Calculations on LiAgZnS2 (P2/m) with r²SCAN yield an optical permittivity ε_opt of 6.41. With r2SCAN+D4, averaged at 300 K, we obtain for scandium oxyiodide (ScOI) (R-3m) an average effective mass of holes of 0.69 mₑ. With HSE, we obtain for Cu2ZnSiO4 (C222) an E_f of -1.6 eV/atom. With vdW-DF-cx, we obtain for Na2BaTeCl2 (P-3m1) an E_f of -1.8 eV/atom. Calculations on Tl2Te2Se (Pnma) with r²SCAN (remark: without LO-TO splitting) yield a maximum zone-center phonon frequency (no LO-TO splitting) of 176 cm⁻¹. Calculations on SrLa2O4 (Pnma) with DD-r2SCANH with spin-orbit coupling yield a DD-r²SCANH Eg(min. direct) − Eg(fundamental) of 0.09 eV. With r2SCAN+rVV10, we obtain for Nb3V4Pd (Im-3m) a volume of 15 Å³/atom. With r²SCAN, we obtain for BaAlSi3 (I4mm) a volume of 21 Å³/atom. With PBEsol, at 300 K with vibrations, we obtain for LaCuSi (P6_3/mmc) a PBEsol volume at 300 K including vibrational effects of 20.93 Å³/atom. When it is measured, the volume is 21.41 Å³/atom (diffraction). Calculations on NaCaPdH6 (F-43m) with GGA-PBEsol yield an Allen–Dynes logarithmic average frequency of 69.1 meV, a clean-limit London penetration depth of 72 nm, a superconducting coherence length in the clean limit of 134 nm, a superconducting gap variation over the Fermi surface of 12 % and a λ⟨ω²⟩ of 6141 meV². With r2SCAN+rVV10, averaged at 300 K, we obtain for Ba4CdZnAs4 (I222) an average effective mass of holes of 0.67 mₑ. With r2SCAN+D4, we obtain for NbSeBr (R3m) a density of 6.14 g cm⁻³ and an E_hull (compound itself excluded from the hull) of 46 meV/atom.